formula, space group, case, method, remark, result, experimental value
CdF2, -, sheet, HSE06, -, calculated electronic band gap 5.91 eV, -
Bi3Te2Se, "P-3m1, #164", -, PBE+D3(BJ), without LO-TO splitting, ω_max(Γ) 153 cm-1, -
ordered Ga0.75Al0.25, "I4/mmm, #139", -, AM05, -, mean atomic volume 17.1 Å^3/atom, -
ZrTa2WC4, "Cmmm, #65", -, WC, -, mean atomic volume 11.2 Å^3/atom, -
NbW2CN2, "P-6m2, #187", -, LDA, doubtful: it includes the strain energy of another functional's geometry, E_f -0.85 eV/atom, -
Ba2TiSnO6, "Amm2, #38", uniaxial strain ε = +2.4% along [001], rigid-ion Morse (force field), doubtful, E_strained − E_unstrained 5.396 meV/atom; σ_uniaxial (tensile > 0) 5.303 GPa, -
MnFePtPd, "P4mm, #99", -, PBEsol, -, D(E) averaged from about 0.4 eV below to about 0.4 eV above EF 0.918 states/eV per atom; highest spin magnetic moment among all atomic sites 3.635 μ_B, -
Ga2Al4As3Sb3, "Cm, #8", "+1.5% (100) biaxial strain, out-of-plane dimension fixed", PBEsol, doubtful: the gap is so narrow that the bands may be inverted, electron effective mass m* 0.05 m0, -
HfZrTiN3, "P3m1, #156", -, MACE-MPA-0 (machine-learned potential), -, mean atomic volume 11.2 Å^3/atom, -
In2Ga2SSe3, "P3m1, #156", -0.5% (0001) biaxial strain, PBE+D3(BJ), -, calculated electronic band gap 0.53 eV, -
Ti2CoCu, "P4/mmm, #123", -, PBE, doubtful, highest spin magnetic moment among all atomic sites 0.703 μ_B, -
tantalum tetratelluride, "P4/mcc, #124", -2.4% (001) biaxial strain, HSE06, -, calculated electronic band gap 0.00 eV, "unstrained TaTe4 (P4/mcc): band gap 0 eV (metallic, no gap)"
ordered GeS0.5Te0.5, "Cm, #8", +1% (001) biaxial strain, r²SCAN, -, calculated electronic band gap 0.34 eV, -
ScLaBiFeO6, "R3, #146", uniaxial strain ε = -1.5% along [0001], r²SCAN, not the ground state, mean ε_trans 0.290 %, -
PbSiP2, "R3m, #160", -, LDA, doubtful: the gap is so narrow that the bands may be crossed or inverted, "calculated direct gap Eg,dir 0.698 eV", -
ordered Ta0.5Nb0.5, "P4/nmm, #129", -, r²SCAN, -, E_f 0.00 eV/atom, -
tungsten(IV) sulfide, "P63/mmc, #194", under an applied pressure of 2 GPa, PBE+D3(BJ), -, unit-cell parameter a 3.137 Å; unit-cell parameter c 11.87 Å; mass density 8.143 g/cm³; average nearest-neighbor distance 2.401 Å; smallest first-neighbour distance of tungsten 2.401 Å; distance from W to its farthest first-shell neighbor 2.401 Å, "WS2 (hexagonal P63/mmc) at ambient pressure: a = 3.164, c = 12.35 Å; WS2 (tungstenite, P63/mmc) at ambient pressure: density 7.7325 g/cm³ (X-ray)"
BN, P63/mmc, -, LDA, -, electron effective mass m* 0.49 m0, -
Al6PAs2Sb3, P3m1, +0.75% biaxial strain in the (0001) plane, PET-OMat-S (machine-learned potential), -, mean atomic volume 26.6 Å^3/atom, -
HfZr2GeO8, "Pmm2, #25", -, PBEsol, -, E_f -2.94 eV/atom, -
ordered GaTe0.75Se0.25, "P3m1, #156", +1.5% (0001) biaxial strain, HSE06@PBE, -, "calculated direct gap Eg,dir 0.269 eV", -
Y3In3AlGaN8, "Cm, #8", uniaxial strain ε = +1.2% along [001], LDA, -, mean atomic volume 12.1 Å^3/atom, -
CuGeAl2Se5, "P3m1, #156", -, SCAN, -, calculated electronic band gap 0.00 eV, -
3C-carborundum, -, "-3% (001) biaxial strain, out-of-plane dimension fixed", non-SCC DFTB (tight binding), -, "E_strained − E_unstrained 34.18 meV/atom; average in-plane normal stress (+ tensile, − compressive) -19.18 GPa", -
simple cubic elemental antimony, -, starting from the Pm-3m structure, PBE, doubtful, D(E) averaged from about 0.4 eV below to about 0.4 eV above EF 0.491 states/eV per atom, -
In6As5Sb, "P3m1, #156", -1.5% (11-20) biaxial strain, PBEsol, -, unit-cell parameter a 4.322 Å; unit-cell parameter c 21.05 Å; mass density 5.704 g/cm³; average nearest-neighbor distance 2.627 Å; smallest first-neighbour distance of antimony 2.737 Å; distance from Sb to its farthest first-shell neighbor 2.791 Å, -
SiAl6, C2/m, -, PBEsol, -, E_f 0.04 eV/atom, -
Pd2AgRu, "Fm-3m, #225", -, PBE, -, D(E) averaged from about 0.2 eV below to about 0.2 eV above EF 0.975 states/eV per atom; Fermi-surface average of vF 2.064 10⁵ m/s; spin polarisation near the Fermi level -52.35 %; highest spin magnetic moment among all atomic sites 2.037 μ_B, -
ferroelectric lithium metaniobate, "R3c, #161", uniaxial strain ε = -3% along [11-20], PBE0@PBE, -, calculated electronic band gap 6.07 eV, unstrained LiNbO3 (R3c): optical gap 3.78 eV
CdHgV2O7, "C2, #5", -, SevenNet-l3i5 (machine-learned potential), -, G_Hill 17.43 GPa; VRH Young's modulus 48.40 GPa; Poisson's ratio νH in the Hill approximation 0.388; vL (polycrystal) 4.283 km/s; polycrystalline shear wave velocity 1.831 km/s; Debye temperature ΘD from the average sound velocity 248.2 K, -
SnSbCl, "P3m1, #156", under an applied pressure of 2 GPa, r2SCAN+D3(BJ), -, calculated electronic band gap 0.00 eV, -
Li2InAlS4, I-4, on the lattice of Li2InAlSe4, PBEsol, -, average nearest-neighbor distance 2.415 Å; average S-site bond length (4 nearest neighbors) 2.518 Å, -